DFT results

optB86b-vdW predicts that GaPtTi [#194] has a V/N of 15.2 Å^3/atom. AM05 gives ZnRu3V2 [#123] a V/N of 13.1 Å^3/atom. HSE06 predicts that ordered Ga0.5Al0.5P0.5Sb0.5 [#26] has a V/N of 24.5 Å^3/atom. TM gives CoNiAs [P-62m] a V/N of 11.7 Å^3/atom. rev-vdW-DF2 predicts that CdPbS2 [#38] has a V/N of 23.8 Å^3/atom. MACE-MPA-0 (machine-learned potential) predicts that CuNiZr4 [#65] has a V/N of 19.1 Å^3/atom. PBEsol gives MoCaO4 [#63] a V/N of 14.5 Å^3/atom. When MoCaO4 (I41/a) is measured, the volume is 12.99 Å³/atom (298 K, diffraction). MACE-MPA-0 (machine-learned potential) gives Rh5Zr [#10] a V/N of 15.1 Å^3/atom. HSE06 gives Sr4GeTeI2 [#10] (+3% [100] uniaxial strain) a V/N of 39.8 Å^3/atom. TM predicts that ZnAg2Au [#139] has a V/N of 16.1 Å^3/atom. PBEsol predicts that L12 NbRu3 [Pm-3m] has a V/N of 14.3 Å^3/atom. r2SCAN gives Ni3Ti [#69] a V/N of 11.5 Å^3/atom. As measured, Ni3Ti (P63/mmc) has a volume of 11.67 Å³/atom (diffraction). r2SCAN predicts that ZnCuYLa [#99] has a V/N of 23.4 Å^3/atom. r2SCAN predicts that Ni2FeMn3 [#123] ((110) plane strained biaxially by +1.5%) has a V/N of 12.6 Å^3/atom. PBEsol gives TaMoVCrC2 [P4mm] (+1% uniaxial strain along [110]) a V/N of 11.3 Å^3/atom. r2SCAN-L predicts that ordered Sr0.5Ca0.5S [#166] has a V/N of 24.9 Å^3/atom.